Calculated properties

Compound  Space group  Theory  Formation energy [eV/atom]  experiment
La₂CBr  P6₃/mmc  r²SCAN  -1.1  -
TiTeSe  P2/m  r²SCAN  -1.1  -
KSb(PO₄)₂  R3̄  r²SCAN  -2.2  -
OsSbTe  P2₁/c  r2SCAN+rVV10  -0.1  -
monoclinic Li2ZrO3  C2/c  r2SCAN+rVV10  -3.0  formation enthalpy -1777 kJ/mol (298.15 K, isoperibol solution calorimetry)
Y₃H₄Cl₂  P3̄m1  GGA-PBE  -1.2  -
NbOBrCl  C2  r²SCAN  -1.9  -
K₅Ti₃O₆F₅  P2₁/m  r2SCAN+rVV10  -3.2  -
BaLaAu₂Sb₂  P3̄m1  GGA-PBEsol  -0.9  -
CsBiTi₂O₆  P4/mmm  GGA-PBE  -2.4  -
ferroelectric Sn₂P₂S₆  -  r²SCAN  -0.4  -
AcSI  P4/nmm  vdW-DF-cx  -2.0  -
LiSnSb  R3m  r²SCAN  -0.3  -
KBe₂(BO₃)F₂  R32  r²SCAN  -3.0  -
TaI₂ClF₆  P2₁2₁2  rev-vdW-DF2  -2.2  -
LaEu₃Pd₄  Im3̄m  r²SCAN  -0.7  -
K₂Pb₂Si₂O₇  P3̄m1  r²SCAN  -2.3  -
Yb₂GaGe₂  P4/mbm  r²SCAN  -0.7  -
Hf₂SeS  P6̄m2  r²SCAN  -1.5  -
AuSb3  R-3m  GGA-PBEsol  0.0  -
CaMgCu4  F-43m  r²SCAN  -0.1  -
L12 Fe₃Ga  -  r²SCAN  -0.1  -
NaHg₃  P6₃/mmc  r²SCAN  -0.2  -
Ba₂SrCl₆  P6̄2m  r2SCAN+rVV10  -3.0  -